DFT results

- Ca6MgCd3Al2 (I4mm): HSE03 calculated band gap 0.0 eV
- Sn2SiGe2 (R3m): r²SCAN density of states within about 0.2 eV of the Fermi level 0.071 states/eV per atom
- ScRuCoP2 (I-4m2): GGA-PBEsol bulk modulus 199 GPa
- CaBeSe2 (Cm): r²SCAN shear modulus (Hill average) 16.00 GPa, Young's modulus (Hill average) 43.25 GPa, Poisson's ratio (Hill average) 0.351, longitudinal speed of sound in a polycrystal 4.346 km/s, transverse speed of sound in a polycrystal 2.080 km/s
- MoSbBi (I4/mmm), at 2 GPa: HSE06+D3(BJ) calculated band gap 0.0 eV
- Ti3Mo3C4N2 (P4mm): GGA-PBEsol lowest optical phonon at the zone centre (negative if imaginary) 101.4 cm⁻¹
- Li2TlI3 (P-4m2), at 4 GPa: r2SCAN+D4 (remark: without LO-TO splitting) highest zone-center phonon 430 cm-1
- ordered Ge0.2Si0.8C (Imm2): GLLB-SC calculated smallest direct gap 2.479 eV
- Ta2NbSn3Se6 (P-62m): DFT-LDA volume 22 Å³/atom
- MgCdHgS3 (Cm): PET-MAD-S 1.6+D3(BJ) (machine-learned potential) bulk modulus 60 GPa
- GaAl4P5 (I-4), +0.8% biaxial strain in the (001) plane: BEEF-vdW volume 21 Å³/atom
- L12 VRh3, +1.2% uniaxial strain along [001]: SCAN volume 13 Å³/atom [experiment: unstrained VRh3 (Pm-3m): volume 13.55 Å³/atom (diffraction)]
- TiPtIn (P63/mmc): GGA-PBEsol (remark: without LO-TO splitting) highest zone-center phonon 246 cm-1
- CrAlH6 (R-3): DFT-LDA largest spin moment on one atom 2.676 μB
- Y4N2BrCl5 (Cm): PET-OMAD-S (machine-learned potential) transverse speed of sound in a polycrystal 2.163 km/s, elastic Debye temperature 252.3 K
- Hf4Au4In3Ga (P-43m): DFT-LDA (remark: doubtful: it includes the strain energy of another functional's geometry) energy of mixing from HfAuIn and HfAuGa in the F-43m structure 6.733 meV/atom
- AlB2 (P6/mmm), +2.4% uniaxial strain along [11-20], other dimensions held: SCAN density of states within about 0.2 eV of the Fermi level 0.124 states/eV per atom, energy relative to the unstrained cell 7.774 meV/atom, uniaxial stress, positive in tension 13.01 GPa
- Pd7Al (Fm-3m): HSE density of states within about 0.2 eV of the Fermi level 0.904 states/eV per atom
- Ag2ZnSiSTe3 (Cm): r2SCAN+SOC volume 27 Å³/atom
- ordered Mg0.25Zn0.75Te (P-43m): PET-OMat-S+D3(BJ) (machine-learned potential) energy of mixing from ZnTe and MgTe in the F-43m structure 12.63 meV/atom
- GaIn3As4 (P2/m), at 6 GPa: r²SCAN (remark: without LO-TO splitting) highest zone-center phonon 221 cm-1
- double perovskite Ba2CdWO6 (Fm-3m): PET-OMAD-S+D3(BJ) (machine-learned potential) volume 14 Å³/atom
- La2O2ClI (P4mm): PBEsol+D3 (remark: doubtful: it relaxed to a cell whose proportions differ from the given one's by over 8%) volume 22 Å³/atom
- Sc4Fe3RuIn4 (Imm2): BEEF-vdW (remark: doubtful: it includes the strain energy of another functional's geometry) formation energy -0.1 eV/atom
- SbO2F (Cc): rVV10 (remark: doubtful; without LO-TO splitting) highest zone-center phonon 791 cm-1
- ScZrRuPt (F-43m): PET-OMat-S (machine-learned potential) (remark: without LO-TO splitting) highest zone-center phonon 234 cm-1
- EuGe2-type BaSi2: HISS (remark: without LO-TO splitting) highest zone-center phonon 427 cm-1 [experiment: BaSi2 (orthorhombic, Pnma): highest zone-centre phonon 486 cm⁻¹ (film, Raman microscopy)]
- Mg3TaIr4 (P4/mmm): SevenNet-0 (machine-learned potential) volume 16 Å³/atom
- WIr (P4/mmm): DFT-LDA formation energy -0.3 eV/atom
- CuTe (R3m): HSEsol volume 21 Å³/atom [experiment: CuTe (Pmmn): volume 22.45 Å³/atom (diffraction)]
- GaAl2B2As5 (R3m): r²SCAN hole mass (harmonic mean over directions) 0.225 m_e
- Ga2AlSb3 (C222): HSE calculated band gap 1.0 eV